Computed values

crystal  symmetry  case  functional  remark  result  lab value
In1 Si2 Sr1 Ti1  P2_1/m, monoclinic  -  r2SCAN meta-GGA  -  heat of formation -0.6 eV/atom  -
I1 S1 V1  Pnma, orthorhombic  -  r²SCAN+rVV10 fit to orders, Monte Carlo  from a model that lacks a coupling along its rows  magnetic ordering temperature T_ord (total-energy mapping method) 306 K  -
Cu2 Mo1 O5  P2_1/c, monoclinic  -  r²SCAN+U  -  heat of formation -1.3 eV/atom  -
Y3VPd12  Im-3m  -  r2SCAN meta-GGA  -  shear modulus of elasticity 62 GPa; Young's modulus 163 GPa  -
Mo1 O4 Sr2  P2_1/c, monoclinic  -  r²SCAN+U  -  heat of formation -2.7 eV/atom  -
As4 Nb2 Sr3  P2_1/m, monoclinic  -  r2SCAN meta-GGA  -  V/N 27 Å3/atom  -
KCoO2  P4/nmm  -  HSE06 hybrid DFT  -  computed band-gap energy 3.2 eV  -
Be1 F6 Mn1  Cc, monoclinic  -  r2SCAN meta-GGA  -  calculated density 3.32 g cm⁻³; E_coh 4.45 eV/atom  -
Cu1 P3 S6 Se2  P2_12_12, orthorhombic  -  r2SCAN meta-GGA  -  shear modulus of elasticity 15 GPa; Young's modulus 37 GPa  -
Bi1 O5 Rh1 Zn2  Pmmm, orthorhombic  -  r²SCAN+rVV10  -  calculated density 7.84 g cm⁻³; decomposition energy ΔE_d (compound minus competing phases) 139 meV atom⁻¹; E_coh 4.14 eV/atom; density of states at the Fermi energy 0.11 per eV per atom  -
Ba1 F5 Tl1  Pnma, orthorhombic  -  HSE06 hybrid DFT  -  computed band-gap energy 4.6 eV  -
Co4 La1 Ni1  P-6m2, hexagonal  double counting: fixed, bands: r2scan, kelvin: 600  r²SCAN+DMFT at 600 K with a fixed double counting  -  spectral weight on magnetic ions normalised to the total at the poorer edge of the DMFT energy gap, assigned 0 if there is no gap or a broad band sets it 0.00 %  -
LaScHfO5  C2/m  -  r2SCAN meta-GGA  -  V/N 14 Å3/atom  -
B2 Be15 C6 Si1  P-4m2, tetragonal  -  r2SCAN meta-GGA  -  shear modulus of elasticity 222 GPa; Young's modulus 483 GPa  -
Ag2 Cs1 F12 Fe3  P1, triclinic  -  r2SCAN meta-GGA  -  stabilisation energy of the lowest-energy order found (collinear or non-collinear) with respect to the candidate's own magnetic order 10.3 meV per magnetic atom; energy gain of noncollinear order at fixed geometry 9.1 meV per magnetic atom; angle between the nearest non-collinear spins 125 degrees; stabilisation energy of non-collinear magnetic order with respect to the lowest-energy collinear order 10.3 meV per magnetic atom; noncoplanar stabilization energy relative to the most stable coplanar or collinear spin configuration 0.0 meV per magnetic atom; E_FM − E_min (minimum over collinear and non-collinear orders) 90 meV per magnetic atom  -
Fe3 Lu2 Mo1  R-3m, rhombohedral  -  r2SCAN meta-GGA  -  shear modulus of elasticity 51 GPa; Young's modulus 134 GPa  -
Co1 Ga1 Sb3 Sn2  P1, triclinic  -  r²SCAN+rVV10  -  heat of formation -0.1 eV/atom  -
α-N2O4  -  -  r²SCAN+U+rVV10  -  V/N 12 Å3/atom  volume = 12.94 Å³/atom (100 K, diffraction)
Co1 Mn3 Sc2  P6_3/mmc, hexagonal  spin polarization neglected  r2SCAN meta-GGA  -  V/N 13 Å3/atom  -
Pd5Se2  C2/c  -  PBEsol+DMFT at 600 K with a fixed double counting, paramagnetic  -  DMFT gap in the paramagnetic phase 0.0 eV; ratio of the DMFT effective mass to the band mass 1.09; Sommerfeld constant per formula unit calculated within DMFT 8.5 mJ/(mol K²); largest unscreened (instantaneous) local moment along one axis within DMFT 0.78 μB; largest long-time local moment (z component, paramagnetic DMFT) 0.04 μB  -
Co1 F7 In1  Cm, monoclinic  -  r²SCAN+U+rVV10  -  calculated density 4.26 g cm⁻³; decomposition energy ΔE_d (compound minus competing phases) 18 meV atom⁻¹  -
Zr5GaBi  P21/m  -  r2SCAN meta-GGA  -  heat of formation -0.4 eV/atom  -
Cl3 Cr1 H4 N1  Cc, monoclinic  -  r²SCAN+rVV10  -  largest atomic magnetic moment 3.37 μB; magnetization 0.00 T; energy by which FM order is favored over the best competing order -52 meV per magnetic atom  -
SiB24C  P-4n2  -  r2SCAN meta-GGA  -  shear modulus of elasticity 215 GPa; Young's modulus 480 GPa  -